First-principles data

tetragonal WO3 (P4/ncc) was studied in PBEsol, where its lattice constant a equals 5.272 Å, its lattice constant c equals 7.833 Å, its density equals 7.073 g/cm³, its mean distance to the nearest neighbour equals 1.837 Å and its shortest distance from W to another atom equals 1.772 Å. In the lab, it shows a = 5.288, c = 7.863 Å (diffraction). In the lab, WO3 (P21/c) shows a density of 7.3 g/cm³.
A sheet of SnZrF6 (-1% biaxial strain in its plane) was studied in HSE06@PBE, where its ionization potential equals 7.75 eV.
Within PBE, V4C (Pm-3m) is found to have a formation energy of -0.13 eV/atom.
Within WC, BaSr2Hf3O9 (Cmmm) (remark: doubtful) is found to have a hole mass (harmonic mean over directions) of 1.204 m_e.
Within PBE, 4H-Si ((11-20) biaxial strain, ε = +3%) is found to have a hole mass (harmonic mean over directions) of 0.259 m_e, an energy relative to the unstrained cell of 22.26 meV/atom and a mean in-plane stress, positive in tension of 5.658 GPa. In experiments on unstrained Si (phase not stated), the hole mass is 0.16 m_e (smallest effective mass).
Within PBEsol, Sr2ZrSnO6 (I4/m) (ε_biax = -2.4% in the (100) plane, all other strains zero) is found to have a calculated band gap of 4.50 eV.
MnFe3Pt2Pd2 (Pmmm) was studied in r²SCAN+rVV10, where its magnetic moment equals 1.86 μB/atom.
MgCo6Ge6 (P6/mmm) was studied in PBE (remark: doubtful: it includes the strain energy of another functional's geometry), where its formation energy equals -0.22 eV/atom.